First-principles data

Calculations on monoclinic Cs2RbTe2 (C2/m, #12) with r2SCAN+rVV10 yield a volume of 50.5 Å³/atom.

With r2SCAN+U, we obtain for hexagonal MnScO3 (P63cm, #185) a volume of 11.0 Å³/atom.

With r2SCAN+U, we obtain for orthorhombic Mn2O3(OH) (Ima2, #46) a volume of 10.2 Å³/atom.

In the lab, NaCuSe (P4/nmm) shows a volume of 19.11 Å³/atom (diffraction). Calculations on NaCuSe (P4/nmm) with r2SCAN+rVV10 yield a volume of 18.4 Å³/atom.

With r2SCAN+D3, we obtain for LaSeCl (Pnma) a volume of 25.1 Å³/atom.

Calculations on RbPd3Tl (R-3m) with r²SCAN yield a volume of 31.0 Å³/atom.

Calculations on rhombohedral ZnSiF6 (zinc silicofluoride) (R-3, #148) with GGA-PBE yield a volume of 12.1 Å³/atom.

With HSE, we obtain for orthorhombic SrLuCuSe3 (Cmcm, #63) a volume of 24.0 Å³/atom.

With GGA-PBE, we obtain for cubic YIrB (P213, #198) a volume of 16.4 Å³/atom.

Calculations on monoclinic Cs2BeHBr3 (P21/c, #14) with r2SCAN+rVV10 yield a volume of 31.6 Å³/atom.

With r2SCANh, we obtain for cubic RbSbO3 (Pm-3m, #221) a volume of 12.8 Å³/atom.

With r2SCAN+rVV10, we obtain for tetragonal CuMn3Se4 (I-42m, #121) a volume of 23.1 Å³/atom.